DFT results

Calculations on a (110)-oriented ZrGeSi surface in F222, #22 (film thickness 4.4 Å) with PBEsol yield a near-Fermi-level density of states (DOS, window half-width ≈ 0.4 eV) of 0.628 states/eV per atom.

Calculations on a two-dimensional crystal of MoSSe in P63mc, #186 (2 ML) with PBE+D3(BJ) (remark: doubtful) yield a CBM depth below vacuum of 3.58 eV.

Calculations on a (11-20)-oriented MgZnO2 surface in P3m1, #156 (film thickness 6.6 Å) with WC yield a CBM depth below vacuum of 3.30 eV.

Calculations on a (001)-oriented Zr3CN2 surface in I4/mmm, #139 (film thickness 13.8 Å) with r2SCAN (remark: doubtful: it includes the strain energy of another functional's geometry) yield a surface formation energy of 1.29 J m-2.

With PET-MAD-S 1.6 (machine-learned potential), we obtain for the (110) surface of TiO2(B) in C2/m, #12 (film thickness 10.7 Å) a surface formation energy of 0.77 J m-2. When TiO2 (rutile, P42/mnm) is measured, the mean surface energy is 2.2 J/m² (anhydrous surface).

Calculations on a (001)-oriented rutile HfO2 surface (film thickness 9.6 Å) with rVV10 yield a calculated smallest valence-to-conduction band gap at the same k-point of 3.727 eV. When bulk HfO2 (phase not stated) is measured, the smallest direct gap is 5.9 eV.

Calculations on a (110)-oriented α-WP2 surface (film thickness 5.8 Å) with PBE yield a near-Fermi-level density of states (DOS, window half-width ≈ 0.2 eV) of 0.508 states/eV per atom.

With PET-OMat-S (machine-learned potential), we obtain for Mg6SbPAs2 in Fmm2, #42 a transverse wave speed cT in a polycrystalline solid of 2.958 km/s and a Debye temperature from elastic constants of 334.6 K.

With r2SCAN, we obtain for Ca4Se3S in Pm-3m, #221 a VRH shear modulus G of 34.69 GPa, an isotropic Young's modulus in the Voigt–Reuss–Hill (VRH) scheme of 85.58 GPa, a mixing energy relative to CaS and CaSe in the Fm-3m structure of 12.05 meV atom⁻¹, a VRH Poisson's ratio of 0.234, a vL (polycrystal) of 5.338 km/s and a transverse wave speed cT in a polycrystalline solid of 3.148 km/s.

Calculations on the (100) surface of low cristobalite (SiO2) (film thickness 5.1 Å) with HSE06@PBE yield a calculated VBM–CBM gap of 7.46 eV. Experiment gives bulk SiO2 (phase not stated) a band gap of 9.0 eV (indirect).

With rev-vdW-DF2, we obtain for GeSb2Te4 in R3m, #160 a cell length a of 4.282 angstrom, a unit-cell parameter c of 41.27 angstrom, a ρ of 6.285 g/cc, an average nearest-neighbor distance of 2.992 angstrom and an average spacing between neighboring layers of 13.76 angstrom. In experiments on GeSb2Te4 (stable, layered, R-3m), the density is 6.467 g/cm³ (calculated from lattice parameters).

With LDA, we obtain for a (010)-oriented GeSi2N4 surface in P21/m, #11 (film thickness 4.4 Å) (remark: doubtful: it includes the strain energy of another functional's geometry) a surface formation energy of 2.98 J m-2.

Calculations on Na4MnNiCl8 in P2/m, #10 with revPBE yield a magnetization M of 0.50 μB per atom.

Calculations on a slab model of the (010) surface of GaAl2N3 (~14 Å slab cut parallel to {110} of the cubic parent structure, with Y occupying the outermost Al sites) with LDA yield a calculated smallest valence-to-conduction band gap at the same k-point of 1.255 eV.

With rev-vdW-DF2, we obtain for a two-dimensional crystal of SnGeSe4 in P2/m, #10 (3 ML) a calculated VBM–CBM gap of 0.00 eV.

Calculations on Si2N2O in Cmc21, #36 with MACE-MPA-0 (machine-learned potential) yield a mean atomic volume of 12.2 A^3/atom. Experiment gives it a volume of 11.81 Å³/atom (diffraction).